Computed values

orthorhombic YSc₂InN₄ (space group Pmmm) / HSEsol / calculated smallest direct gap 1.739 eV
thortveitite-type Sc₂Si₂O₇, uniaxial strain ∥ [001]: +1%, transverse dimensions constant / DFT (r2SCAN) / calculated smallest direct gap 5.077 eV
K3Au2I (space group P4/mmm) / N12-SX / calculated smallest direct gap 2.072 eV
Na2SrPbCl6 (space group R3) / DD-RSH-CAM+SOC / calculated smallest direct gap 6.353 eV
KNa2InCl6 (space group R-3) / TPSSh / calculated smallest direct gap 5.016 eV
Pb4Zn2S3Se3 (space group C2/m) / hybrid DFT (HSE06) / calculated smallest direct gap 1.341 eV
rhombohedral Sn₅S₂Se₂Te (space group R3m) / DFT (r2SCAN) / calculated smallest direct gap 0.299 eV
tetragonal Cu₂AlBS₄ (space group I4̄) / DD-r2SCANH / calculated smallest direct gap 3.171 eV
orthorhombic InGa₆As₅Sb₂ (space group Imm2), biaxial ε∥ = -2%, (001) plane / HSEsol / calculated smallest direct gap 0.618 eV / energy relative to the unstrained cell 7.161 meV/atom / mean in-plane stress, positive in tension -2.392 GPa
tetragonal K₂NaNbSe₄ (space group I4̄2m) / AM05 / calculated smallest direct gap 1.541 eV
monoclinic CdSn₂I₆ (space group C2/m), uniaxial strain ∥ [100]: +1%, transverse dimensions constant / hybrid DFT (HSE06) / calculated smallest direct gap 2.598 eV
rhombohedral InAlN₂ (space group R3̄m), biaxial ε∥ = -0.8%, (112̄0) plane / hybrid DFT (HSE06) / calculated smallest direct gap 3.639 eV; vs measured: Al0.5In0.5N (alloy, wurtzite, P63mc): optical gap = 2.56 eV (film, sputtered on sapphire, degenerate n-type 10^20-10^21 cm-3, Burstein-Moss shifted)
cubic MgNbOsGa (space group F4̄3m) / hybrid DFT (HSE06) / calculated smallest direct gap 1.436 eV
tetragonal MgCd₂ZnS₄ (space group P4̄2m) / mBJ / calculated smallest direct gap 3.261 eV
Hg2MgZn3S6 (space group Cm), +6.75% shear strain between [001] and [010] / hybrid DFT (HSE06) / calculated smallest direct gap 1.739 eV / energy relative to the unstrained cell 7.354 meV/atom / shear stress 1.566 GPa
CdZn3S4 (space group P-4m2), on the lattice of CdZn3Se4 / SCAN / calculated smallest direct gap 1.623 eV; vs measured: Cd0.25Zn0.75S (alloy, P63mc): band gap = 3.2 eV (film, optical absorption)
rhombohedral InAl₅P₆ (space group R3), using the InGa₅P₆ cell parameters / DFT (LDA) / calculated smallest direct gap 2.122 eV
tetragonal SrAl₂S₄ (space group I422), biaxial ε∥ = +1.6%, (110) plane / r2SCAN+D3(BJ) / calculated smallest direct gap 4.362 eV
rhombohedral Pb₄CdSTe₄ (space group R3̄m), uniaxial strain ε = +3% along [11̄00] / r2SCAN0+SOC / calculated smallest direct gap 1.113 eV / energy relative to the unstrained cell 0.496 meV/atom / uniaxial stress, positive in tension 0.457 GPa
monoclinic Sc₃Tl₂InSe₆ (space group C2/m) / hybrid DFT (HSE06) / calculated smallest direct gap 1.494 eV / hole mass (harmonic mean over directions) 0.227 m_e
tetragonal Li₂MgHgAs₂ (space group P4̄m2) / SCAN / calculated smallest direct gap 0.340 eV
CaGe3S4 (space group Pm), +1.2% biaxial strain in the (010) plane / evGW0@r2SCAN / calculated smallest direct gap 1.137 eV
LiYSe2 (space group R-3m) / LDA+SOC / calculated smallest direct gap 2.468 eV
cubic K₂YO₆I (space group Fm3̄m) / hybrid DFT (HSE06) / calculated smallest direct gap 4.435 eV